Computed values

## theta-CuGa2, neutral Cu vacancy (V(Cu)), Ga-rich limit, 24-atom supercell
DFT-LDA results
remark: doubtful: it includes the strain energy of another functional's geometry
formation energy: 0.37 eV

## ScVSi4 (space group F222, orthorhombic)
DFT (PBEsol) results
bulk modulus: 140 GPa

## In (space group Im-3m), (001) surface, 7.6 Å film
DFT (PBE) results
surface energy: 0.34 J/m²
experiment: In (I4/mmm): mean surface energy = 0.63 J/m² (generally measured just below the melting point)

## Nb2CSb MAX phase(11-20), film thickness 8.3 Å
DFT (r2SCAN) results
surface energy: 1.90 J/m²

## CaCH2O3Cl (space group C2/m, monoclinic), neutral Cl antisite on the Ca site (Cl(Ca)), calculated in a cell of 32 atoms
DFT (PBEsol) results
calculated widest gap near the Fermi level: 1.577 eV
calculated gap between filled and empty levels: 0.000 eV

## Re7B3 (space group P63mc, hexagonal), neutral B vacancy (V(B)), calculated in a cell of 40 atoms
DFT (r2SCAN) results
density of states within about 0.4 eV of the Fermi level: 0.510 states/eV per atom

## Ca2SnGe2 (space group P4/mbm, tetragonal), Sb replacing Ge (Sb(Ge)), 12.5% Sb doping
DFT (r2SCAN) results
density of states within about 0.4 eV of the Fermi level: 0.325 states/eV per atom

## PbSbO2Cl (space group Cmcm, orthorhombic)
PET-OMat-S (machine-learned potential) results
volume: 19.6 Å³ per atom
experiment: volume = 18.69 Å³/atom (diffraction)

## TiPtSi2(100) (space group Pmn21, orthorhombic), film thickness 4.0 Å
DFT (PBE) results
work function: 4.62 eV

## α-moly disilicide(001), film thickness 15.6 Å
DFT (PBE) results
work function: 4.46 eV
experiment: MoSi2 (I4/mmm): work function = 4.73 eV

## MgZn2O3 (space group P3m1, trigonal), Cu replacing Zn (Cu(Zn)) (site 1 of 2), substituted fraction x = 1/8
DFT (r2SCAN) results
net spin moment of the cell: 1 μB
largest spin moment on one atom: 0.616 μB

## WTiO4 (space group Cm, monoclinic), Nb replacing W (Nb(W)) (site 1 of 2), 16.7% Nb doping
DFT (PBEsol) results
density of states within about 0.4 eV of the Fermi level: 0.250 states/eV per atom